First-principles data

Within SevenNet-l3i5 (machine-learned potential), CrB-type YCo is found to have a wavenumber of the lowest-lying optical phonon at the Brillouin zone centre (negative if imaginary) of 85.70 1/cm.
vanadium disilicide [#70] was studied in PBEsol+DMFT, where its largest persistent d-electron local moment in the paramagnet equals 0.186 μ_B, its maximum instantaneous local moment of a d shell equals 1.830 μ_B and its quasiparticle mass enhancement equals 1.196.
Within PBEsol, Cd1 O6 Sn2 Sr1 [#146] is found to have a GH of 46.70 GPa, an aggregate Young's modulus Y (VRH) of 124.8 GPa, a max. Γ phonon freq. (computed cell) of 606.5 1/cm, an energy of mixing ΔE_mix (reference states: CdSnO3 and SrSnO3, both in space group R-3) of -2.885 meV per atom, a Poisson's ratio (Voigt–Reuss–Hill average) of 0.336 and a polycrystalline longitudinal elastic wave velocity vl of 5.435 km s⁻¹.
Cu3 W1 [#25] (using the WAl3 cell parameters) was studied in r2SCAN, where its ⟨dNN⟩ equals 2.736 Å and its avg. NN distance at the Cu site (12 neighbors) equals 2.781 Å.
Within PET-OMat-S (machine-learned potential), Co2 Ni1 Pt1 [#139] is found to have an elastic constant C44 of 118.3 GPa, a Poisson's ratio (Voigt–Reuss–Hill average) of 0.262, a polycrystalline longitudinal elastic wave velocity vl of 4.803 km s⁻¹, a vt (polycrystal) of 2.727 km s⁻¹ and a Debye temperature (elastic) of 392.5 K.
Nb1 S4 Sc1 [#13] was studied in HSE06, where its calculated Eg^dir equals 0.919 eV.
FeB-type hafnium monosilicide (under biaxial strain of +1.5% in the (100) plane) was studied in HSE06, where its density of electronic states g(E) within roughly 0.2 eV on either side of the Fermi level equals 0.175 states/eV per atom, its E_strained − E_unstrained equals 6.909 meV per atom and its average in-plane normal stress (+ tensile, − compressive) equals 4.246 GPa.
Within r²SCAN-L, Co2 Fe1 Ta2 V1 [#12] (remark: doubtful: it includes the strain energy of another functional's geometry) is found to have a formation energy from the elements of -0.20 eV per atom.
fluorite-type PtAl2 [Fm-3m] (-2.4% uniaxial strain along [001]) was studied in r2SCAN, where its wavenumber of the lowest-lying optical phonon at the Brillouin zone centre (negative if imaginary) equals 239.4 1/cm.
Within LDA, Fe4SbAs [Imma] is found to have a density of electronic states g(E) within roughly 0.4 eV on either side of the Fermi level of 1.034 states/eV per atom, a spin polarization around the Fermi energy of -25.27 % and a largest local spin magnetic moment μ_spin of 2.549 μ_B.
Within HSEsol, Ag1 Au1 Sn1 [#129] is found to have a volume per atom of 19.7 A^3/atom.
Within r2SCAN, AlPdAu6 [I4/mmm] is found to have a formation energy from the elements of -0.21 eV per atom.
B4 Co4 Fe2 Ni1 Pt1 [#38] was studied in PBEsol (remark: doubtful: the cell and its end members may not have kept one structure), where its energy of mixing ΔE_mix (reference states: FeCo2NiB2 and FeCo2PtB2, both in space group Fmm2) equals -3.507 meV per atom.
Within PET-OMat-S (machine-learned potential), Cu2MgGeSSe3 [Cm] (at 2 GPa) (remark: without LO-TO splitting) is found to have a highest Γ-point phonon frequency of 337 1/cm.
Within r2SCAN, SiN2 [Pa-3] (+2.4% biaxial strain in the (001) plane, other dimensions held) (remark: without LO-TO splitting) is found to have a highest Γ-point phonon frequency of 974 1/cm.
Bi2 O6 Sr1 [#162] was studied in HISS, where its calculated band gap equals 3.48 eV. As measured, it has an optical gap of 2.0 eV (diffuse reflectance).
Sb2 Te5 [#12] was studied in rev-vdW-DF2, where its formation energy from the elements equals 0.03 eV per atom.
Within PBEsol, Ba2 Pt1 Zn1 [#38] is found to have a wavenumber of the lowest-lying optical phonon at the Brillouin zone centre (negative if imaginary) of 52.08 1/cm, an e-ph coupling constant of 0.411 and an electronic MFP λe (T = 300 K) of 4.527 nm.
TlCl2Br [Cm] (at 4.5 GPa) was studied in rev-vdW-DF2, where its volume per atom equals 25.2 A^3/atom.
Cd1 Ni1 [#62] was studied in PBEsol, where its volume per atom equals 14.5 A^3/atom. In experiments on Cd1 Ni1 (Fd-3m), the volume is 15.41 Å³/atom (293 K, diffraction).
Within r2SCAN, Be2 Hg1 Mg2 S5 [#119] (external pressure of 1.5 GPa) is found to have a wavenumber of the lowest-lying optical phonon at the Brillouin zone centre (negative if imaginary) of 33.06 1/cm, an ε∞ (isotropic average) of 4.982, a n∞ (orientational average) of 2.232 and an extraordinary minus ordinary refractive index of -0.017.
As4 Ca2 Ge1 Sn1 [#82] was studied in PET-MAD-S 1.6 (machine-learned potential) (remark: without LO-TO splitting), where its highest Γ-point phonon frequency equals 271 1/cm.
Ac1 Al1 Li2 S1 Se2 Te1 [#1] was studied in HSE06 (remark: doubtful: it includes the strain energy of another functional's geometry), where its energy of mixing ΔE_mix (reference states: Li2AcAlSe3S and Li2AcAlTe3S, both in space group Cm) equals 9.132 meV per atom.
Within AM05, ordered Sn1.5Si1.5Pb [#156] is found to have a calculated band gap of 0.00 eV.
Within PBEsol, SnGe12Si3 [P3m1] is found to have a bulk elastic modulus of 69 GPa.
Within PBEsol, Mo1 P2 V1 [#164] is found to have a bulk elastic modulus of 214 GPa.
Ba1 La1 Nb1 O6 Sr1 [#8] was studied in r2SCAN (remark: doubtful: the cell and its end members may not have kept one structure), where its energy of mixing ΔE_mix (reference states: Ba2LaNbO6 and Sr2LaNbO6, both in space group C2/m) equals 5.012 meV per atom.
Within r2SCAN, As2 Br1 C1 Cl1 Sr2 [#8] is found to have a calculated Eg^dir of 1.633 eV.
Na2PbSe2O8 [R-3m] was studied in MACE-MPA-0 (machine-learned potential) (remark: without LO-TO splitting), where its highest Γ-point phonon frequency equals 823 1/cm.
Ag2 Cd1 Se2 Si1 Te2 [#5] was studied in PBEsol (remark: without LO-TO splitting), where its highest Γ-point phonon frequency equals 385 1/cm.
Cs2 Mg1 Sn1 Te4 [#121] was studied in evGW@r²SCAN, where its calculated Eg^dir equals 3.191 eV.
As2 B1 Ga2 Sb1 [#44] was studied in GW (G0W0 from r²SCAN), where its calculated band gap equals 1.29 eV.